DFT results

InGeTe [R-3m], sheet, 1 layer by r2SCAN+D3(BJ) → mean nearest-neighbour (NN) spacing 2.658 angstrom, z_max − z_min of the atomic positions 8.887 angstrom, lattice parameter a 4.189 angstrom
Co6Al5Ge [Cmmm], (010) surface, 18.0 Å film by r²SCAN → magnetic moment per atom 0.19 μB per atom
Hg3ZnSe2Te2 [R3m], (11-20) slab, film 11.0 angstroms in thickness by GGA-PBEsol → calculated lowest direct band-gap energy E_dir 0.552 eV
YScZnIn [F-43m], neutral antisite Y on the Zn sublattice, 32-atom supercell, referenced to the pure elements by PET-OMat-S (machine-learned potential) → formation energy E_f 1.10 eV
Ba3In2Bi4 [C2/m] by GGA-PBEsol → Debye temperature from elastic constants 132.2 K
Pb3SnO6 [R-3], (11-20) slab, film 11.9 angstroms in thickness by LDA → VBM depth below vacuum 5.45 eV
CaPb4S5 [Immm] by LDA (remark: doubtful: it includes the strain energy of another functional's geometry) → formation energy per atom -0.94 eV atom⁻¹
WRh2 [Pnma], (010) slab, film 8.7 angstroms in thickness by GGA-PBEsol → near-Fermi-level density of states (DOS, window half-width ≈ 0.2 eV) 0.968 states/eV per atom
Ga3Al5As8 [Pmm2], neutral missing Ga atom (site 2 of 2), 64-site supercell by vdW-DF2 → calculated largest Eg near the Fermi energy 1.036 eV, calculated occupied-unoccupied gap 0.000 eV
Sc3MnAl3Si2 [P31m], neutral missing Sc atom, 27-site supercell by r²SCAN (remark: not the ground state) → mean outward relaxation of the nearest neighbours around the defect -0.023 angstrom, max. displacement of host atoms 0.140 angstrom
Cs3MnO3 [P1], neutral missing O atom (site 3 of 3), 28-site supercell by r2SCAN+rVV10 → total spin moment ms of the cell 0.000 μB, maximum local spin moment 3.617 μB
Cr9CoIr2 [Immm] by GGA-PBEsol → formation energy per atom 0.06 eV atom⁻¹
Ca3Sn2O7 [Cmc21], S substituting for O (next to 2 Ca and 2 Sn), 1 in 14 by optB88-vdW (remark: doubtful: it includes the strain energy of another functional's geometry) → substitutional energy 3.10 eV
Ba5CrN5 [C2/m], Na substituting for Ba (site 2 of 4), 1-in-20 replacement by GGA-PBEsol → total spin moment ms of the cell 1 μB, maximum local spin moment 0.033 μB
Rh3Ga, (111)-oriented slab, roughly 13 Å in thickness, outermost Ga sites occupied by In by GGA-PBEsol → electron work function 4.82 eV
YNi12 [I4/mmm] by r²SCAN → near-Fermi-level density of states (DOS, window half-width ≈ 0.4 eV) 1.173 states/eV per atom, spin polarization P close to the Fermi level -70.09 %, maximum local spin moment 0.724 μB
CeRuAsO [P4/nmm] by GGA-PBEsol → lattice parameter a 4.056 angstrom, c-axis lattice parameter 7.912 angstrom, theoretical density 8.472 g/cc, mean nearest-neighbour (NN) spacing 2.371 angstrom, shortest interatomic distance 2.338 angstrom; vs experiment: a = 4.096 Å
Ta2Co3Cu3 [Cm], (010) slab, film 3.6 angstroms in thickness by GGA-PBEsol → surface energy σ 2.52 J/m2
Sc2Te, (100)-oriented slab, roughly 8 Å in thickness, outermost Sc sites occupied by Al by r²SCAN → near-Fermi-level density of states (DOS, window half-width ≈ 0.2 eV) 1.019 states/eV per atom
HfTa5W6 [Immm] by PET-OMat-S (machine-learned potential) → lowest ω_opt(Γ) (< 0 if imaginary) 100.5 cm^-1
L12 Ni3Ge [Pm-3m], Be substituting for Ni, 1 in 24 by r2SCAN+rVV10 (remark: doubtful: it includes the strain energy of another functional's geometry) → substitutional energy -0.14 eV
CuTi2O5 [C2/c], neutral missing O atom (2-fold site), 32-site supercell by r2SCAN+rVV10 → total spin moment ms of the cell 0.000 μB, maximum local spin moment 0.608 μB
Heusler LiNi2Ge [Fm-3m], Pt substituting for Ni, 1-in-16 replacement by HSE06 → substitutional energy -0.61 eV
NaLiTe [Pnma], (010) slab, film 9.1 angstroms in thickness by rSCAN → VBM depth below vacuum 4.86 eV
Ru2IrCo [P-6m2], Ni substituting for Ir, 12.5% Ni-doped by GGA-PBEsol → near-Fermi-level density of states (DOS, window half-width ≈ 0.4 eV) 1.111 states/eV per atom, spin polarization P close to the Fermi level 0.74 %, total spin moment ms of the cell 6.839 μB, maximum local spin moment 0.944 μB
Cd4GeSe6 [Cc], Te substituting for Se (site 1 of 6), 1-in-24 replacement by HSE06 → calculated largest Eg near the Fermi energy 1.601 eV, calculated occupied-unoccupied gap 1.601 eV; vs experiment: undoped Cd4GeSe6 (Cc): band gap 1.77 eV (single crystal, direct, photocurrent quantum yield spectra)
BaPbHf2O6 [Imm2], F substituting for O (site 1 of 3), 1-in-18 replacement by HSE06 → calculated largest Eg near the Fermi energy 4.429 eV, calculated occupied-unoccupied gap 0.000 eV
Ag3Al5 [Cm], (010) slab, film 7.3 angstroms in thickness by GGA-PBEsol → electron work function 4.22 eV
zinc metasilicate [Ibam], Cu substituting for Zn, 1-in-8 replacement by HSE06 → calculated occupied-unoccupied gap 4.234 eV, total spin moment ms of the cell 1 μB, maximum local spin moment 0.783 μB
Re3Ru [Imm2], (100) slab, film 8.2 angstroms in thickness by r²SCAN → surface energy σ 3.45 J/m2
D019 Fe3Sn [P63/mmc], Pt substituting for Sn, 1-in-6 replacement by MN15-L (remark: doubtful) → total spin moment ms of the cell 50.73 μB
La7Bi2SbN2 [I4/mmm] by r2SCAN+D4 → near-Fermi-level density of states (DOS, window half-width ≈ 0.4 eV) 0.724 states/eV per atom